{"formula": "Hf2Mn", "sg": "Fd-3m", "xc": "r2SCAN meta-GGA", "volume [Å³/atom]": 19.1}
{"formula": "ilmenite-type CuVO3", "sg": "R-3", "case": "substitutional N impurity at the O site", "xc": "r2SCAN, against HSE06's band edges", "defect's deepest level, from the nearer band edge [eV]": 0.07, "dopant acceptor level above the valence-band top [eV]": 0.07}
{"formula": "Sr2La2O5", "sg": "Cmce", "xc": "an estimate of Ce³⁺'s light (PBEsol ΔSCF and a learned potential's force constants)", "estimated Stokes shift of Ce³⁺ [eV]": 0.27, "estimated width of each of Ce³⁺'s two emission bands at 300 K [meV]": 218}
{"formula": "A15 triniobium germanide", "experiment": "volume 17.25 Å³/atom (diffraction)", "xc": "r2SCAN meta-GGA", "volume [Å³/atom]": 17.0}
{"formula": "NiZr2N2", "sg": "I4/mmm", "case": "(001) surface", "xc": "r2SCAN meta-GGA", "remark": "on (001), N next to Zr, H to N", "energy of NH3's fragments side by side in r2SCAN [eV]": 0.20}
{"formula": "Hf4BN2", "sg": "C2/m", "case": "(001) slab", "xc": "the study of adsorption in HSE06+D4 (starting from r2SCAN's structures)", "adsorption energy of H by HSE06+D4 [eV]": -1.585}
{"formula": "Ag2HgGeTe2S2", "sg": "C2", "case": "(001) surface", "xc": "r2SCAN+rVV10", "surface energy [J/m2]": 0.39}
{"formula": "FeCo3B4", "sg": "Pm", "case": "dilute Ga solute", "xc": "r2SCAN meta-GGA", "heat of solution of Ga [eV]": 1.43, "heat of solution of Ga at saturation [eV]": 1.49, "change of volume by one atom of Ga [Å³]": 2.9}
{"formula": "AgHf23N12", "sg": "Pmm2", "xc": "DFT (PBEsol)", "magnetic moment [μB/atom]": 0.00}
{"formula": "Zr3SnO8", "sg": "P-1", "xc": "r2SCAN meta-GGA", "formation energy [eV/atom]": -3.23}
{"formula": "Mg2BN2Br", "sg": "C2/c", "experiment": "Mg2BN2Br (monoclinic): density 3.004 g/cm³ (powder, X-ray density)", "xc": "HSE06 hybrid DFT", "calculated least direct gap [eV]": 5.10, "density [g/cm³]": 3.00, "energy above competing phases [meV/atom]": 31}
{"formula": "CdAu2GeSe2S2", "sg": "C2", "case": "(201) slab", "xc": "r2SCAN+rVV10", "remark": "from the mean of two faces 0.4 eV apart", "semilocal electron affinity [eV]": 4.31, "semilocal ionisation energy [eV]": 6.27}